| Crystal | Symmetry | Functional | Remark | Formation energy [eV atom⁻¹] | lab value |
|---|---|---|---|---|---|
| AlIn$_3$P$_3$Sb | R3m, #160 | vdW-DF2 | - | -0.2 | - |
| Zn$_3$Mg$_4$O$_7$ | I4/mmm, #139 | DFT-LDA | doubtful: it includes the strain energy of another functional's geometry | -2.5 | - |
| SrBrI | P4/nmm, #129 | AM05 | - | -2.1 | - |
| Al$_3$Zn$_2$Sc | P6/mmm, #191 | PET-OMat-S (machine-learned potential) | - | -0.1 | - |
| MgAgRbCl$_4$ | I4mm, #107 | PET-OMat-S (machine-learned potential) | - | -1.5 | - |
| full-Heusler AuBa$_2$Sb | - | hybrid DFT (HSE06) | - | -1.0 | - |
| MgK$_2$SiS$_4$ | I-42m, #121 | vdW-DF-C09 | - | -1.4 | - |
| MgAuCa$_2$ | P4/mmm, #123 | DFT (PBEsol) | - | -0.4 | - |
| MgNa$_2$BrClI$_2$ | Immm, #71 | PET-MAD-S 1.6+D3(BJ) (machine-learned potential) | - | -1.7 | - |
| Sc2Te3 | R-3c | PET-OMAD-S (machine-learned potential) | - | -1.2 | - |
| SiO$_2$ | Cc, #9 | MACE-MPA-0+D3(BJ) (machine-learned potential) | - | -3.0 | formation enthalpy = -907.4 kJ/mol (298.15 K, assessed thermochemical data) |
| IrNiMg$_2$ | Fm-3m, #225 | RPA@r2SCAN | - | -0.2 | - |
| FeLa$_2$KO$_6$ | R-3, #148 | DFT (PBEsol) | - | -2.4 | - |
| TaRb$_2$CsSe$_4$ | I-42m, #121 | DFT (PBEsol) | - | -1.1 | - |
| PdRuF6 | R-3 | DFT (r2SCAN) | - | -1.8 | - |
| Ru$_2$MoW | Pmmm, #47 | rev-vdW-DF2 | - | 0.1 | - |